Simulation summary

PBEsol run on Ag2FeCuAs2O8 (space group P-4, no. 81) finished: cell volume per atom = 13.7 Å3/atom
MACE-MPA-0 (machine-learned potential) run on ordered In0.5Ga0.5P0.25As0.25Sb0.5 (space group Amm2, no. 38) finished: cell volume per atom = 28.9 Å3/atom
GW (G₀W₀@r2SCAN) run on ordered GeSe0.5Te0.5, isolated sheet, -1.5% biaxial strain in its plane finished: computed VBM–CBM gap = 0.70 eV
LDA run on Pd3WSSe4 (space group P3m1, no. 156) (remark: doubtful: it includes the strain energy of another functional's geometry) finished: formation energy = -0.01 eV per atom
vdW-DF-cx run on ordered Hg0.5Zn0.5SnSb2 (space group Aem2, no. 39) finished: density of electronic states g(E) within roughly 0.4 eV on either side of the Fermi level = 0.131 states/eV per atom
LDA run on ordered CaSn0.5Ge0.5O3 (space group I4/m, no. 87) finished: computed VBM–CBM gap = 2.49 eV
PBEsol run on Sc2FeCo3 (space group R-3m, no. 166) finished: bulk elastic modulus = 113 GPa
PBEsol run on Pd2In (space group Pnma, no. 62) finished: cell volume per atom = 16.1 Å3/atom
PET-OMAD-S (machine-learned potential) run on Sc4Sb2PTe (space group P4/mmm) finished: C44 = 29.23 GPa, isotropic Poisson ratio (VRH) = 0.257, longitudinal sound speed in the polycrystalline material = 5.110 km s⁻¹, transverse acoustic velocity vT in polycrystalline form = 2.921 km s⁻¹, Debye temperature from elastic constants = 340.4 K
HSE06 run on rhombohedral LaAlO3 (space group R-3c) finished: cell volume per atom = 10.8 Å3/atom; vs experiment: volume = 10.85 Å³/atom (diffraction)
HSE06 run on ordered Sn1.5Si1.5N4 (space group C2, no. 5), +1.5% uniaxial strain along [001], other dimensions held (remark: doubtful) finished: directional harmonic mean hole mass ⟨1/mh*⟩⁻¹ = 1.547 mₑ
r2SCAN run on BeCu2PbSe4 (space group I-42m, no. 121) finished: cell volume per atom = 22.3 Å3/atom